Computed values

* RuCoO3 (space group R3c): PBE (remark: not the ground state) calculated band gap 0.00 eV
* ZrSSe, isolated sheet, 2L, θ = 180°, Se atop S: PBE (remark: doubtful) electron affinity 5.32 eV
* ordered ZnTe0.25Se0.25S0.5 (space group P-4m2), 3/3 SL: PET-OMAD-S+D3(BJ) (machine-learned potential) energy of formation -0.63 eV/atom
* VScSi2 (space group Pmn21): optB88-vdW volume 15.7 Å³/atom
* NbS2, sheet: PBE+D3(BJ) density of states within about 0.2 eV of the Fermi level 0.600 states/eV per atom
* platinum dioxide (PtO2), isolated sheet, double layer, interlayer rotation 180°, O–O eclipsed across the interface: vdW-DF-C09 ionization energy 7.02 eV
* ordered Ga0.5Al0.5As0.5P0.5 (space group Pc), 2/2 SL: PBE mean electron mass 0.12 m_e
* Cr2Se2Te, isolated sheet: LDA energy of formation -0.16 eV/atom
* NiPt2Fe (space group P4/mmm): RPBE density of states within about 0.4 eV of the Fermi level 0.872 states/eV per atom, spin polarisation near the Fermi level -48.58 %, largest spin moment on one atom 3.165 μB
* TaS2, sheet, two layers, turned 180°, S over S: LDA work function 6.20 eV
* indium monoselenide (InSe), isolated sheet, 2L, θ = 180°, Se-over-hollow registry: SCAN electron affinity 4.58 eV
* MoWSe2Te2 (space group P-6m2), 1 + 1 superlattice: MACE-MPA-0+D3(BJ) (machine-learned potential) elastic constant C44 18.80 GPa, highest zone-centre vibration of the computed cell 316.0 cm⁻¹, Poisson's ratio (Hill average) 0.270
* ordered Cd0.75Zn0.25S0.5Se0.5 (space group Pm): PBE energy of formation -0.63 eV/atom
* ordered In0.5Ga0.5P0.5As0.5 (space group P-4m2), 2/2 SL: r2SCAN mean electron mass 0.06 m_e
* ordered InNa0.5Li0.5O (space group P4/mmm), 1/1 SL: PBE volume 15.8 Å³/atom
* B1 silver chloride: PBEsol volume 20.2 Å³/atom; vs measured: volume 21.33 Å³/atom (diffraction)
* ordered Cd0.75Zn0.25S0.5Te0.25Se0.25 (space group Pm), 1/1 SL: WC volume 26.8 Å³/atom
* Zr3CN (space group R32): MACE-MPA-0 (machine-learned potential) shear modulus (Hill average) 94.53 GPa, Young's modulus (Hill average) 242.4 GPa, elastic constant C11 313.3 GPa, elastic constant C12 118.4 GPa, elastic constant C13 119.5 GPa, elastic constant C33 330.0 GPa
* Sn2Au3Ag3 (space group P-6m2): r2SCAN+D3(BJ) calculated band gap 0.00 eV
* titanium ditelluride (TiTe2), isolated sheet, two monolayers stacked with a 180° twist, tellurium above deeper-lying tellurium: LDA density of states within about 0.2 eV of the Fermi level 0.497 states/eV per atom, binding energy of the two layers 0.264 J/m²
* perovskite barium stannate: PBEsol lattice constant a 4.135 Å, density 7.140 g/cm³, mean distance to the nearest neighbour 2.239 Å, mean distance from Sn to its 6 nearest neighbours 2.068 Å; vs measured: a = 4.108 Å (cubic perovskite), density 7.24 g/cm³ (cubic, 298 K)
* zinc-blende GaSb (space group F-43m): PET-OMAD-S (machine-learned potential) volume 28.5 Å³/atom
* Bi2SSe2, isolated sheet, 2L, parallel orientation, Se eclipsing Se: PBE+D3(BJ) binding energy of the two layers 0.225 J/m²
* HgZnTeSe (space group R3m): SevenNet-l3i5 (machine-learned potential) bulk modulus 38 GPa
* ordered In0.5Ga0.5S0.25Se0.75 (space group P3m1): HSE06@PBE calculated band gap 1.11 eV
* CoZrHfP (space group Pm), 1/1 SL: PBE mean distance from Zr to its 7 nearest neighbours 2.737 Å, mean distance from Hf to its 7 nearest neighbours 2.735 Å
* RhCu (space group R-3m), 1/1 SL: WC (remark: doubtful) density of states within about 0.4 eV of the Fermi level 1.133 states/eV per atom
* BaSrTiSnO6 (space group P4mm), 1 + 1 superlattice: PBEsol+U (remark: doubtful) hole mass (harmonic mean over directions) 1.108 m_e
* Zn2Cu2YCeP4 (space group Pc), 2/2 SL: PBE volume 18.3 Å³/atom
* Bi2SeTe2, isolated sheet, 2L, parallel orientation, Te eclipsing Te: r2SCAN+D3(BJ) (remark: doubtful) electron affinity 5.15 eV
* Zn3Mg3SSe5 (space group Cm), 1/1 SL: r2SCAN density 4.040 g/cm³, mean distance to the nearest neighbour 2.452 Å, lattice constant a 7.035 Å, lattice constant b 12.19 Å, lattice constant c 7.070 Å, β of the conventional cell 109.3 °
* ordered Ba0.5Sr0.5ZrO3 (space group P4/mmm), 1/1 SL: MACE-MPA-0 (machine-learned potential) energy of formation -3.36 eV/atom